Simulation summary

We ran PET-OMat-S (machine-learned potential) on Ba2FeWO6 (space group Fm-3m) and found that its volume is 14.2 Å³ per atom. Experimentally, Ba2FeWO6 (Fm-3m) has a volume of 13.46 Å³/atom (diffraction).

When a freestanding sheet of BP is calculated with DFT (PBEsol) (remark: without LO-TO splitting), the top optical phonon is 971 cm⁻¹.

When WMo2ReS8 (space group Cm) (uniaxial strain ε = -4.5% along [010]) is calculated with PBE+D3(BJ), the density of states within about 0.4 eV of the Fermi level is 0.201 states/eV per atom, the energy relative to the unstrained cell is 24.26 meV/atom and the uniaxial stress, positive in tension is -10.68 GPa.

We ran DFT (PBE) on ordered Si0.5Ge0.125Sn0.375 (space group Cm) and found that its energy of formation is 0.15 eV per atom.